At the PBEsol level, α-quartz SiO₂ (P3₂21) (+1.5% [1-100] uniaxial strain) shows a mean atomic volume of 13.1 Å^3/atom. When unstrained SiO2 (P3121) is measured, the volume is 12.58 Å³/atom (diffraction).